Computed values

carbon (R-3m, #166), -1% equibiaxial strain in (0001) / rev-vdW-DF2 / volume 8.7 Å³/atom; vs experimental value: unstrained C (Fd-3m): volume = 5.67 Å³/atom (293 K, diffraction)
Cd5Al3 (Amm2, #38), -1.5% equibiaxial strain in (001) / GGA-PBEsol (remark: doubtful: the cells may differ in a second way, such as a distortion that only some of them made, so their differences needn't come from the stated change) / volume 19.6 Å³/atom
W5GeSi9 (Imm2, #44), -2.4% axial strain in the [010] direction / PET-OMAD-S (machine-learned potential) / volume 13.3 Å³/atom
SnSi2 (P-3m1, #164) / PET-OMAD-S (machine-learned potential) / volume 24.1 Å³/atom
TaNb6N7 (R-3, #148), at 9 gigapascals / GGA-PBEsol / volume 10.3 Å³/atom
Zn2SnGeO6 (R3, #146), +2% equibiaxial strain in (0001) / GGA-PBE / volume 11.1 Å³/atom
Ti3Mo3Al2C4 (P-3m1, #164), at 12 gigapascals / GGA-PBEsol / volume 11.6 Å³/atom
HfSn3O8 (C222, #21), -2.25% equibiaxial strain in (001) / SevenNet-0+D3(BJ) (machine-learned potential) / volume 13.8 Å³/atom
CsCl-type PdIn, +3% equibiaxial strain in (001) / LAK / volume 19.1 Å³/atom
In3Sb3SeTe8 (Cm), -0.8% biaxial strain in the (001) plane / PBE+D3(BJ) / volume 30.1 Å³/atom
CdB4Sn (Pmmm, #47) / r²SCAN / volume 11.7 Å³/atom
palladium dichloride (C2/m, #12) / rev-vdW-DF2 / volume 23.2 Å³/atom; vs experimental value: PdCl2 (Pnnm): volume = 23.33 Å³/atom (diffraction)
LuYAl2O6 (P4/mmm, #123) / GGA-PBE / volume 10.1 Å³/atom
VTaC2 (I4_1/amd, #141), -1% axial strain in the [100] direction / PET-OMat-S (machine-learned potential) / volume 10.2 Å³/atom
CaSrGe2O6 (P4/mmm, #123) / GGA-PBE / volume 11.1 Å³/atom
defect chalcopyrite ZnGa2Se4 (I-4), +1% biaxial strain in the (001) plane / DFT-LDA / volume 23.1 Å³/atom
alpha2-Ti3Ga / r²SCAN / volume 16.2 Å³/atom; vs experimental value: volume = 16.54 Å³/atom (diffraction)
TaNbC (P3m1, #156), +1.5% equibiaxial strain in (0001) / PET-MAD-S 1.6 (machine-learned potential) / volume 14.2 Å³/atom
MgZn4O5 (Cm, #8), -3.6% equibiaxial strain in (100) / GGA-PBE / volume 11.9 Å³/atom
MgCdZn4O6 (P2/m, #10), +0.8% equibiaxial strain in (001) / GGA-PBE / volume 10.8 Å³/atom
8H-zinc(II) sulfide (P6_3mc, #186), -4.5% equibiaxial strain in (0001) / Stillinger-Weber (force field) / volume 19.1 Å³/atom; vs experimental value: unstrained ZnS (8-layer polytype, P63mc): volume = 19.71 Å³/atom (diffraction)
Y2AuAlSe5 (P3m1, #156) / rev-vdW-DF2 / volume 24.6 Å³/atom
SnGe9 (R3m, #160) / GGA-PBE / volume 25.4 Å³/atom
KFeHfF7 (Cmcm, #63) / PBE+U / volume 14.8 Å³/atom
alpha-bismuth(I) iodide (C2/m, #12), initial symmetry C2/m, configuration 2 / PBE+D3(BJ) / volume 39.1 Å³/atom; vs experimental value: volume = 39.31 Å³/atom (diffraction)
Fe6GaSn (P-6m2, #187), non-spin-polarized / GGA-PBEsol / volume 11.6 Å³/atom
TaNbRu2 (P4/mmm, #123), +1.6% equibiaxial strain in (001) / GGA-PBEsol / volume 15.8 Å³/atom
HgBiAlTe4 (I-4, #82) / GGA-PBEsol / volume 34.2 Å³/atom
InGa5N6 (Cm), +2% uniaxial strain along [001] / GGA-PBEsol / volume 12.1 Å³/atom
CuPt2FeO4 (C2/m) / GGA-PBE / volume 11.2 Å³/atom
Pb2HgSTe2 (P3m1) / GGA-PBE / volume 40.6 Å³/atom
KBaPbNbO6 (F-43m, #216) / GGA-PBEsol / volume 14.2 Å³/atom